Simulation summary

formula & symmetry & case & experiment & functional & remark & result \\
\hline
hexagonal CaPdO$_{3}$ & P6$_{3}$/mmc & at 12 GPa & - & r2SCAN meta-GGA & - & hole effective mass m$_{h}$* harmonically averaged over directions 1.923 m_e \\
SnGeO4 & Cmmm & +2.4% biaxial strain in the (100) plane & - & vdW-DF-C09 & - & CBM effective mass 0.14 m_e \\
Nb5Se4 & I4/m & +1% biaxial strain in the (110) plane & unstrained Nb5Se4 (I4/m): band gap = 0 eV (a metal, no gap) & HSE06 hybrid DFT & - & calculated E$_{g}$ 0.00 eV \\
C13H10N4Te5 & C2 & -0.75% biaxial strain in the (010) plane & - & r2SCAN+D3(BJ) & - & calculated smallest direct gap 1.497 eV \\
trigonal HfNbTe$_{4}$ & P-3m1 & - & - & rVV10 & - & calculated E$_{g}$ 0.00 eV \\
Cd3PbS3Se & P4/mmm & - & - & vdW-DF2 & - & formation energy -0.70 eV/atom \\
tetragonal Ba$_{2}$ZrS$_{2}$Te$_{2}$ & I4/mmm & -3% uniaxial strain along [001] & - & HSE06 hybrid DFT & - & calculated smallest direct gap 0.544 eV; energy difference ΔE with respect to the unstrained lattice 7.225 meV atom⁻¹; uniaxial stress (tension positive) -2.503 GPa \\
tetragonal LiBSe$_{2}$ & I-42d & - & - & MS0 & - & CBM effective mass 0.41 m_e \\
hexagonal MoIr$_{7}$ & P-6m2 & - & - & vdW-DF-C09 & - & calculated E$_{g}$ 0.00 eV \\
cubic Mg$_{2}$Sc$_{6}$O & Fm-3m & -4.5% biaxial strain in the (110) plane & - & DFT (PBEsol) & - & mean density of states in a window of roughly ±0.2 eV centred on E$_{F}$ 1.102 states/eV per atom; energy difference ΔE with respect to the unstrained lattice 41.03 meV atom⁻¹; average in-plane normal stress (+ tensile, − compressive) -7.433 GPa \\
tetragonal ZnGaAlS$_{4}$ & I-4 & - & - & DFT (PBEsol) & - & mean atomic volume 20.3 A^3/atom \\
tetragonal Cd$_{5}$OTe$_{4}$ & I-4m2 & - & - & DFT (PBEsol) & - & lowest ω$_{opt}$(Γ) (< 0 if imaginary) 21.29 cm⁻¹ \\
orthorhombic InAl$_{3}$PAs$_{3}$ & Pmm2 & -2.4% uniaxial strain along [001] & - & DFT (PBEsol) & - & energy difference ΔE with respect to the unstrained lattice 2.630 meV atom⁻¹; uniaxial stress (tension positive) -1.443 GPa \\
monoclinic La$_{3}$Au$_{2}$Sn$_{4}$ & C2/m & - & - & PET-OMAD-S (machine-learned potential) & - & mean atomic volume 26.9 A^3/atom \\
orthorhombic Ti$_{5}$In & Cmmm & - & - & DFT (PBEsol) & - & mean atomic volume 17.2 A^3/atom \\
hexagonal Cu$_{6}$InSn & P-6m2 & - & - & DFT-LDA & - & mean density of states in a window of roughly ±0.2 eV centred on E$_{F}$ 0.291 states/eV per atom \\
CrPt2 & Cm & - & - & MACE-MPA-0 (machine-learned potential) & - & formation energy -0.08 eV/atom \\
GeH4 & C2/c & - & - & r2SCAN+rVV10 & - & volumetric mass density 2.132 g/cm^3; mean nearest-neighbour (NN) spacing 1.294 Å; c 4.675 Å; conventional-cell β 97.02 deg; smallest separation between any germanium atom and another atom 1.660 Å \\
tetragonal Ga$_{5}$Al$_{2}$Sb$_{7}$ & I-4m2 & - & - & DFT (PBEsol) & - & calculated smallest direct gap 0.333 eV \\
alpha-Li$_{3}$N & - & -2% biaxial strain in the (0001) plane & - & r2SCAN meta-GGA & - & energy difference ΔE with respect to the unstrained lattice 4.750 meV atom⁻¹; average in-plane normal stress (+ tensile, − compressive) -3.647 GPa \\
tetragonal In$_{4}$Ga$_{2}$Sb$_{3}$As$_{3}$ & P-4m2 & - & - & r2SCAN meta-GGA & - & mean atomic volume 29.7 A^3/atom \\
orthorhombic HCl & Pnma & at 6 GPa & - & r2SCAN+D3(BJ) & - & calculated E$_{g}$ 5.48 eV \\
hexagonal HfSiC$_{2}$ & P6$_{3}$mc & - & - & PET-OMat-S (machine-learned potential) & without LO-TO splitting & top zone-centre optical mode 790 cm⁻¹ \\
orthorhombic Ni$_{4}$Pt$_{3}$ & Imm2 & - & - & DFT (PBEsol) & - & mean atomic volume 12.6 A^3/atom \\